Task: estimate the mBEEF result for SrLa2Al2 [Cmmm, No. 65].
Answer: volume per atom 35.1 Å^3/atom

Task: estimate the DFT-HSE06 result for Ba4SiGe3O12 [P1, No. 1].
Answer: calculated Eg 5.49 eV

Q: What does DFT-PBEsol give for Nb2Fe3Co [R-3m]?
A: The aggregate shear-wave velocity VS is 3.609 km/s and the Debye characteristic temperature from elastic data is 517.5 K.

Q: What does DFT-HSE06 give for AlRhF6 [R-3, No. 148] (+1.5% uniaxial strain along [1-100])?
A: The calculated Eg is 4.34 eV.

Task: estimate the MS-PBEl result for WInO4 [Cmmm, No. 65] (+3% biaxial strain in the (001) plane).
Answer: density of states within about 0.2 eV of the Fermi energy 0.198 states/eV per atom, total energy per atom referenced to zero strain 19.09 meV per atom and avg. in-plane stress (+ = tension) 8.503 GPa

Q: What does DFT (LDA) give for SrMgPO4F [C2/c, No. 15] (on the lattice of CaMgPO4F)?
A: The calculated Eg is 5.84 eV.

Q: What does HISS give for Föppl-structure lithium peroxide (-1% biaxial strain in the (11-20) plane)?
A: The calculated minimum vertical band gap is 5.708 eV.
Experiment gives unstrained LiO (P63/mmc) an optical gap of 3.0 eV (powder, 295 K, UV/Vis diffuse reflectance).

Q: What does SCAN+rVV10 give for HfPt2S2Se4 [C2/m, No. 12] (remark: doubtful)?
A: The effective mass of electrons is 0.72 m0.

Q: What does DFT-r2SCAN give for Ba6MgZnSe8 [R32, No. 155]?
A: The lowest Γ-point phonon frequency excluding acoustic modes (imaginary reported as negative) is 48.47 cm^-1.

Q: What does AK13 give for CdHgSSe [P3m1, No. 156]?
A: The effective mass of electrons is 0.13 m0.

Task: estimate the DFT-HSE06 result for zinc blende magnesium selenide.
Answer: calculated minimum vertical band gap 3.654 eV
In experiments on it, the band gap is 4.05 eV (zinc blende, 300 K).

Task: estimate the DFT-PBEsol result for BaMgSe2 [R3m] (remark: without LO-TO splitting).
Answer: ω_max(Γ) 257 cm^-1

Q: What does r2SCAN+D3(BJ)-ATM give for V2Cu2C [R-3m] (on the lattice of V2Pd2C)?
A: The density of states within about 0.2 eV of the Fermi energy is 0.775 states/eV per atom.

Q: What does PBEsol+DMFT give for LaCo2BSi [I4mm, No. 107]?
A: The largest long-lived d-shell local moment in the paramagnetic state is 0.095 μ_B, the max. instantaneous d moment is 1.394 μ_B and the effective mass enhancement is 1.163.

Q: What does DFT-r2SCAN give for Na2YBiO4 [P2/m, No. 10] (at 2.5 GPa)?
A: The volume per atom is 14.0 Å^3/atom.

Q: What does DFT-HSE06 give for Pd8B3C [P422, No. 89]?
A: The volume per atom is 11.7 Å^3/atom.

Task: estimate the MACE-MPA-0 (machine-learned potential) result for VMo3Cu4Al4 [I4mm, No. 107] (at 16 GPa) (remark: without LO-TO splitting).
Answer: ω_max(Γ) 363 cm^-1

Task: estimate the DFT-HSE06 result for YNiSi2 [Amm2, No. 38].
Answer: volume per atom 19.0 Å^3/atom

Q: What does DFT-HSE06 give for lutetium tantalate [I-4m2, No. 119]?
A: The calculated minimum vertical band gap is 4.579 eV.

Q: What does DFT-r2SCAN give for NbCo3Al2 [P4/mmm, No. 123] (at 10 GPa) (remark: without LO-TO splitting)?
A: The ω_max(Γ) is 426 cm^-1.

Q: What does rSCAN give for TiV2N [P4/nmm, No. 129] (remark: doubtful: it includes the strain energy of another functional's geometry)?
A: The formation energy is -1.03 eV/atom.

Q: What does DFT (LDA) give for SrZn2Al2 [I4/mmm, No. 139] (remark: doubtful: it includes the strain energy of another functional's geometry)?
A: The formation energy is -0.31 eV/atom.

Q: What does DFT (LDA) give for Al2Ge2O7 [C2/m]?
A: The volume per atom is 10.4 Å^3/atom.
As measured, Al2Ge2O7 (C2/c) has a volume of 11.39 Å³/atom (diffraction).

Q: What does PET-OMat-S+D3(BJ) (machine-learned potential) give for magnesium thioaluminate [R-3m, No. 166]?
A: The formation energy is -1.27 eV/atom.